Simulation summary

According to r²SCAN, Cu4In4PTe7 in No. 216 has a bulk modulus of 52 GPa. According to r2SCANh, Ca7MgZn8O16 in No. 31 (non-spin-polarized) has a computed electronic band gap of 3.3 eV. At the r²SCAN level, the V_N^{0} defect in CaB3N in No. 14 shows a net magnetic moment of the vacancy supercell relative to the pristine supercell of 0.00 Bohr magnetons. At the rev-vdW-DF2 level, Na2SeS4 in No. 18 shows a net spin moment of 0.0 Bohr magnetons per atom. At the GGA-PBEsol level, Sc2PdSn in No. 225 shows a weighted surface energy of the Wulff shape of 1.02 J/m^2, a degree of flatness of the equilibrium particle shape of 1, a Wulff shape elongation of 1, a sphericity Ψ of the equilibrium particle shape of 0.91 and an energy of formation for a particle 5 nanometres in size of -0.599 eV atom⁻¹. According to DD-RSH-CAM with spin-orbit coupling, NaBTeO5 in No. 15 has a computed DD-RSH-CAM Eg(min. direct) − Eg(fundamental) of 0.00 eV. According to r²SCAN, Mg3P2 in Ia-3 has a shear elastic modulus of 36 GPa and a Young's modulus of elasticity of 90 GPa. At the r²SCAN level, a (111)-oriented surface of TaZn2Ga in No. 123 shows an E_surf of 1.6 J/m^2. According to HSE, Cd2PCl in No. 33 has a computed electronic band gap of 2.1 eV. At the HSE level, ZnSeO3 in No. 62 shows an average volume per atom of 12 Å3/atom. In the lab, ZnSeO3 (Pbca) shows a volume of 13.40 Å³/atom (diffraction). At the HSE level, Mg11Al6Ti6O32 in No. 155 shows a computed electronic band gap of 5.3 eV. At the r²SCAN level, Li2ZrO3 in No. 15 shows a mass density of 4.11 g/cc, a ΔE vs. competing phases of 34 meV per atom and an atomisation energy per atom of 5.82 eV atom⁻¹. Experimentally, Li2ZrO3 (Cc) has a density of 4.09 g/cm³ (directly measured, not X-ray density). According to r²SCAN, La3VO7 in No. 173 has a net spin moment of 0.0 Bohr magnetons per atom. According to r²SCAN, a (100)-oriented surface of β-SrHfS3 has an E_surf of 0.7 J/m^2. According to HSE06+D3, T2-MgAl2C2 in P-3m1 has an average volume per atom of 11 Å3/atom. In the lab, MgAl2C2 (P-3m1) shows a volume of 11.49 Å³/atom (298 K, diffraction). At the r²SCAN level, genthelvite (Zn4Be3Si3O12S) shows a bulk modulus of 136 GPa. According to r2SCAN+rVV10, Mo3Ir3Si in P63/m has a shear elastic modulus of 114 GPa and a Young's modulus of elasticity of 305 GPa. According to r²SCAN, Sc8Al in No. 63 has a bulk modulus of 60 GPa. According to r²SCAN, a (001)-oriented surface of NaHg2InS4 in No. 121 has an E_surf of 0.2 J/m^2. According to r2SCAN+rVV10, K2Br in No. 194 has an E_form of -1.2 eV atom⁻¹. According to r²SCAN, In15MoO24 in No. 5 (remark: the magnetic order is undecided) has a net spin moment of 0.0 Bohr magnetons per atom. According to r²SCAN, Hf3TaMo4C8 in No. 194 has a shear elastic modulus of 204 GPa and a Young's modulus of elasticity of 503 GPa. At the r2SCAN+rVV10 level, Sr2MgN2 in No. 139 shows an E_form of -0.7 eV atom⁻¹. At the r²SCAN level, Ti7TcO16 in P21/m shows a bulk modulus of 194 GPa. At the GGA-PBEsol level, a (150)-oriented surface of C49-TiSi2 shows a work function φ of 4.4 eV. Experiment gives TiSi2 (Fddd) a work function of 3.95 eV. According to HSE, KNbO2 in No. 189 has a computed smallest valence-to-conduction band separation at the same k-point of 1.89 eV and a computed band gap with SOC of 1.84 eV. According to r2SCAN+rVV10, CsSnTe2 in No. 12 has a mass density of 4.92 g/cc and an atomisation energy per atom of 3.02 eV atom⁻¹. At the HSE level, Ca3Ge4S7 in No. 146 shows a computed electronic band gap of 2.4 eV. According to HSE06+D3, InNHF in No. 4 has a net spin moment of 0.0 Bohr magnetons per atom. At the r2SCAN+rVV10 level, K2VSbSeS4 in No. 62 shows an average volume per atom of 28 Å3/atom. According to r²SCAN, Mg6TiO8 in No. 63 has a shear elastic modulus of 111 GPa and a Young's modulus of elasticity of 268 GPa. At the r2SCANh level, CsCl-type RuSi shows a computed electronic band gap of 0.0 eV. When RuSi (P213) is measured, the band gap is 0.26 eV (electrical transport).